Computed values

monoclinic calcium vanadium oxide Ca2V2O7 (C2/m) by r2SCAN -> V/N 14.8 Å^3/atom
triclinic Br2I4InK2Sc (P-1) by LDA (remark: doubtful) -> average electron effective mass 0.78 mₑ
orthorhombic magnesium beryllium carbide MgBeC4 (Cmmm) by AFQMC -> atomization energy per atom 5.391 eV atom⁻¹
trigonal CdCl2H2O2Sr (P3m1) by MACE-MPA-0 (machine-learned potential) -> heat of formation -1.73 eV atom⁻¹
rhombohedral ordered MgS0.5Se0.5 (R-3m) by RS-DDH -> theoretical E_g (direct) 3.904 eV
tetragonal Bi2O2Te (I4/mmm), biaxial ε_∥ = +0.8%, (001) plane by MACE-MPA-0 (machine-learned potential) -> strain energy 1.261 meV per atom, mean in-plane normal stress in the tension-positive convention 1.214 GPa
monoclinic ordered MgAl0.5Ga0.5AsO (Pc) by MACE-MPA-0 (machine-learned potential) -> V/N 17.3 Å^3/atom
CsRb2BiF6 (R3) by GAM -> heat of formation -2.72 eV atom⁻¹
SiGe2P3 (P-1) by LDA -> density of states within about 0.4 eV of the Fermi energy 0.088 states/eV per atom, E_mix (ref. SiP and GeP, both R-3m) 2.091 meV per atom
triclinic manganese niobium vanadium oxide MnNbVO6 (P1), constrained to the CuNbVO6 lattice by PBEsol -> mean nearest-neighbour (NN) spacing 1.809 angstrom, ⟨d_NN⟩ (Mn site, 4-fold coordination) 1.963 angstrom
orthorhombic CHf2N3Zr2 (Pmmm) by LAK (remark: doubtful: it includes the strain energy of another functional's geometry) -> heat of formation -1.65 eV atom⁻¹
cubic cobalt silicide Co2Si (Fm-3m) by PBEsol+SOC -> total magnetic moment per atom 0.15 μB/atom
TiSn3S5Se3 (R3m) by PBEsol -> V/N 23.4 Å^3/atom
rhombohedral Al3In2N3P2 (R3m), constrained to the Ga2Al3N3P2 lattice by r2SCAN -> lowest zone-center optical phonon frequency (negative if imaginary) 15.93 cm⁻¹
Sn7GeAs8Se8 (P2), at 4 GPa by r²SCAN+D3(BJ) (remark: without LO-TO splitting) -> highest optical phonon frequency at Γ 299 cm⁻¹
monoclinic yttrium copper selenide YCuSe2 (C2/m) by LDA -> reciprocal of the direction-averaged inverse hole effective mass 0.316 mₑ
NbNi3 (Pmmn), +1.6% biaxial strain in the (010) plane by r2SCAN -> a-axis length 4.282 angstrom, cell parameter along the b axis 5.007 angstrom, lattice parameter c 4.584 angstrom, crystal density 9.090 g/cm³, mean nearest-neighbour (NN) spacing 2.503 angstrom, shortest Nb–neighbor distance in the first coordination shell 2.509 angstrom [expt.: NbNi3 (Pmmn): a = 4.25, b = 5.11, c = 4.54 Å (diffraction, on the paper's own axes)]
ScHf2B6 (P6/mmm) by r2SCAN (remark: without LO-TO splitting) -> highest optical phonon frequency at Γ 829 cm⁻¹
orthorhombic strontium aluminum gallium selenide SrAlGaSe4 (Ama2), constrained to the BaAlGaSe4 lattice by r2SCAN -> theoretical E_g 2.92 eV
tetragonal Pd-Cu-Al compound PdCuAl2 (P4/mmm), constrained to the PdCuZn2 lattice by PBEsol -> lowest zone-center optical phonon frequency (negative if imaginary) 110.2 cm⁻¹
rhombohedral magnesium cadmium zinc selenide MgCdZn5Se7 (R3m) by r²SCAN+D3(BJ) -> heat of formation -0.89 eV atom⁻¹
tetragonal hafnium tantalum tungsten oxide HfTa2WO10 (P4mm) by r²SCAN+rVV10 -> V/N 14.2 Å^3/atom
L12 Rh3Ti, +3% [111] uniaxial strain by PET-MAD-S 1.6 (machine-learned potential) -> V/N 14.3 Å^3/atom [expt.: unstrained Rh3Ti (Pm-3m): volume = 13.96 Å³/atom (diffraction)]
monoclinic rubidium gold copper selenide Rb2AuCuSe2 (C2/m), +1% [100] uniaxial strain by r2SCAN -> lowest zone-center optical phonon frequency (negative if imaginary) 27.21 cm⁻¹, mean clamped-ion dielectric constant 4.427, long-wavelength index of refraction (isotropic average) 2.104